First-principles data

## YGa2Al3N6 in P3m1, +1% biaxial strain in the (11-20) plane
PET-OMAD-S (machine-learned potential) results
volume: 12.0 Å³/atom

## rhombohedral InGaPAs in R3m, no. 160, -0.75% strain applied along the [0001] axis
GFN1-xTB (tight binding) results
volume: 24.3 Å³/atom

## trigonal YAgOTe in P3m1, no. 156
MACE-MPA-0 (machine-learned potential) results
remark: doubtful: it relaxed to a cell whose proportions differ from the given one's by over 8%
volume: 23.5 Å³/atom

## ZrPtSi in F-43m
DFT (r2SCAN) results
volume: 19.0 Å³/atom
experiment: ZrPtSi (Pnma): volume = 16.17 Å³/atom (295 K, diffraction)